{"formula": "CaZr4O9", "sg": "P4/n", "xc": "HSE", "ΔH_f [eV atom⁻¹]": -3.48}
{"formula": "CdTi3N2", "sg": "P63/mmc", "xc": "r²SCAN", "ΔH_f [eV atom⁻¹]": -1.39}
{"formula": "KNd3Te4", "sg": "R-3m", "xc": "r²SCAN+rVV10", "ΔH_f [eV atom⁻¹]": -1.68}
{"formula": "Zn2Si2As3P", "sg": "C2", "xc": "r²SCAN", "ΔH_f [eV atom⁻¹]": -0.31}
{"formula": "barium germanate", "sg": "P-1", "xc": "r²SCAN", "ΔH_f [eV atom⁻¹]": -2.49}
{"formula": "Pb2In3Cl7", "sg": "Cmc21", "xc": "r²SCAN", "ΔH_f [eV atom⁻¹]": -1.15}
{"formula": "HfZr2C2", "sg": "C2/m", "xc": "r²SCAN", "ΔH_f [eV atom⁻¹]": -0.90}
{"formula": "CdZn3S4", "sg": "Pmn21", "xc": "r²SCANh", "ΔH_f [eV atom⁻¹]": -0.97}
{"formula": "LaMg3Rh", "sg": "P21/m", "xc": "r²SCAN", "ΔH_f [eV atom⁻¹]": -0.37}
{"formula": "La2Ni3Ga", "sg": "P63/mmc", "xc": "r²SCAN", "ΔH_f [eV atom⁻¹]": -0.39}
{"formula": "Cd2Sn2SbAs3", "sg": "C2", "xc": "r²SCAN+rVV10", "ΔH_f [eV atom⁻¹]": -0.14}
{"formula": "KCuSe2", "sg": "Pnma", "xc": "rev-vdW-DF2", "ΔH_f [eV atom⁻¹]": -0.54}
{"formula": "Hf4C3N", "sg": "R-3m", "xc": "r²SCAN", "ΔH_f [eV atom⁻¹]": -1.34}
{"formula": "AsTeSe4", "sg": "C2/m", "xc": "r²SCAN+D4", "ΔH_f [eV atom⁻¹]": 0.01}
{"formula": "CaZn4Se5", "sg": "P3m1", "xc": "HSE", "ΔH_f [eV atom⁻¹]": -1.03}
{"formula": "Cu2SnTe3", "sg": "Imm2", "xc": "r²SCAN+rVV10", "ΔH_f [eV atom⁻¹]": -0.15, "measured": "Cu2SnTe3 (phase not stated): formation enthalpy -118.7 kJ/mol (298 K, EMF)"}
{"formula": "Sc12Ni6Bi", "sg": "Im-3", "xc": "r²SCAN", "ΔH_f [eV atom⁻¹]": -0.41}
{"formula": "LiOsF6", "sg": "R-3", "xc": "r²SCAN", "ΔH_f [eV atom⁻¹]": -2.37}
{"formula": "CaAg2(CO3)2", "sg": "P-1", "xc": "optB86b-vdW", "ΔH_f [eV atom⁻¹]": -1.51}
{"formula": "BiMg2FeO6", "sg": "R3", "xc": "r²SCAN", "ΔH_f [eV atom⁻¹]": -1.93}
{"formula": "chalcopyrite TlCuS2", "sg": "I-42d", "xc": "r²SCAN+rVV10", "ΔH_f [eV atom⁻¹]": -0.32, "measured": "formation enthalpy -93.59 kJ/mol (298 K, EMF with Cu4RbCl3I2 solid electrolyte)"}
{"formula": "Na2[B(OH)4]Cl", "sg": "P4/nmm", "xc": "r²SCAN", "ΔH_f [eV atom⁻¹]": -1.71}
{"formula": "Ba2MnTiO5", "sg": "Ima2", "xc": "r²SCANh", "ΔH_f [eV atom⁻¹]": -2.98}
{"formula": "Y4NiS3", "sg": "R-3m", "xc": "r²SCAN", "ΔH_f [eV atom⁻¹]": -1.76}